DFT results

Zr3Sb [Pmmn] / r²SCAN / volume per atom 22.2 Å³ per atom
Al2Ga2SiO8 [C2/m] / GGA-PBEsol / volume per atom 9.9 Å³ per atom
CsYRuH6 [F-43m] / PBE0 / volume per atom 12.7 Å³ per atom
MoSe2 (molybdenum diselenide) [Pnnm] / PET-MAD-S 1.6 (machine-learned potential) / volume per atom 19.6 Å³ per atom
AuAg2Sn2Sb [R-3m] / rMS-RPBEl / volume per atom 23.5 Å³ per atom
NaAuS2 [Pmmm] / r²SCAN / volume per atom 22.8 Å³ per atom
Y3ScP4 [Pm-3m] / vdW-DF3-opt1 / volume per atom 21.3 Å³ per atom
AlB2-type hafnium diboride / CHGNet 0.3.0 (machine-learned potential) / volume per atom 10.0 Å³ per atom [experiment: volume 9.90 Å³/atom (diffraction)]
Ca3Mg2Cu2As4 [P-3m1] / GGA-PBEsol / volume per atom 20.9 Å³ per atom
chalcopyrite ZnSnN2 [I-42d], +1% biaxial strain in the (001) plane / HSE / volume per atom 13.6 Å³ per atom
MgYIr2Ga2 [P-3m1], biaxially strained by -1% in the (0001) plane / MACE-MPA-0 (machine-learned potential) / volume per atom 17.8 Å³ per atom
KLiSe [Pnma] / PET-OMAD-S (machine-learned potential) / volume per atom 23.1 Å³ per atom [experiment: KLiSe (P4/nmm): volume 24.62 Å³/atom (diffraction)]